Computed values

| Compound | Symmetry | Case | observed | Theory | Remark | Volume [Å³/atom] |
|---|---|---|---|---|---|---|
| Al5P4As | R-3m, #166 | - | - | DFT (r2SCAN) | - | 16 |
| CsKNH5 | Cm, #8 | - | - | DFT-PBEsol | - | 17 |
| Zr2SiGeO8 | I-4m2, #119 | - | - | DFT-PBEsol | - | 11 |
| C12H16CdN2S8 | C2/m, #12 | (010)-plane biaxial strain: -1.6% | - | rVV10 | - | 14 |
| CdGa4P4S | R3m, #160 | - | - | hybrid DFT (HSE06) | - | 21 |
| SrPbMo2O8 | I-4, #82 | [001] axis strained uniaxially by +1.6% | - | DFT (r2SCAN) | - | 15 |
| HfZrPt12In2 | I4/mmm | +1.5% biaxial strain in the (110) plane | - | hybrid DFT (HSE06) | - | 16 |
| SnSi4C5 | P3m1, #156 | - | - | GFN1-xTB (tight binding) | - | 12 |
| Ag5Pd5Sn2 | Pmmm, #47 | 67% unlike-species pairs, Pmmm ordering | - | DFT-PBEsol | - | 16 |
| Mg2PbCl6 | P-31m, #162 | - | - | TM | - | 25 |
| ScBr2I | C2/m, #12 | (001)-plane biaxial strain: +2.4% | - | rev-vdW-DF2 | - | 34 |
| YPd5Al4 | P4/mmm, #123 | [100] axis strained uniaxially by +0.75% | - | MACE-MPA-0 (machine-learned potential) | - | 16 |
| PdPbF6 | R-3m, #166 | - | - | N12 | - | 13 |
| Hg6SSeTe4 | P3m1, #156 | - | - | DFT-PBEsol | - | 32 |
| breathing pyrochlore CuInCr4Se8 | - | spin-parallel state | - | DFT (LDA) | - | 21 |
| Mo2Si | P-62m | - | - | DFT-PBEsol | - | 14 |
| Au3Li4 | Immm | - | - | DFT (r2SCAN) | - | 15 |
| Fe3AlInSi3 | P-1, #2 | (001)-plane biaxial strain: +2% | - | MACE-MPA-0 (machine-learned potential) | - | 13 |
| Cs2MnBr4 (cesium tetrabromomanganate) | I4/mmm, #139 | - | Cs2MnBr4 (Pnma): volume = 38.27 Å³/atom (diffraction) | HISS | not the ground state | 37 |
| Sc2NiB4 | Ibam | - | - | DFT (r2SCAN) | - | 13 |
| Sr2ZrNbO6 | I4/m, #87 | - | - | DFT (r2SCAN) | - | 14 |
| InN (indium mononitride) | P42/mnm, #136 | - | InN (P63mc): volume = 15.39 Å³/atom (diffraction) | DFT (r2SCAN) | - | 16 |
| C14H12Cl6Si2 | P-1, #2 | external pressure of 0.5 GPa | C14H12Cl6Si2 (P-1) at ambient pressure: volume = 13.78 Å³/atom (293 K, diffraction) | HSE06+D3 | - | 13 |
| AlO | Imm2 | -2% biaxial strain in the (010) plane | - | PET-OMAD-S+D3(BJ) (machine-learned potential) | - | 14 |
| Mn4HgO5 | I4/m, #87 | - | - | DFT-PBEsol | - | 12 |
| Pd2Ag2Sn3 | Amm2 | - | - | DFT-PBEsol | - | 20 |
| TlSe-type InGaSe2 | I4/mcm | - | - | HISS+SOC | - | 26 |
| HgZnSeTe | Pmn21, #31 | [100] axis strained uniaxially by -0.5% | - | PET-OMAD-S (machine-learned potential) | - | 28 |
| Ga3Al3As2Sb4 | P3m1, #156 | (10-10)-plane biaxial strain: -2.4% | - | optPBE-vdW | - | 27 |
| Cs2Sr2PAs | P4mm | -2.25% biaxial strain in the (001) plane | - | DFT (r2SCAN) | - | 39 |
| C4HClN2S2 | P21/c, #14 | - | volume = 16.40 Å³/atom (100 K, diffraction) | HSE06+D3(BJ) | - | 16 |
| Ge8S5SeTe2 | P2/m, #10 | - | - | DFT (r2SCAN) | - | 22 |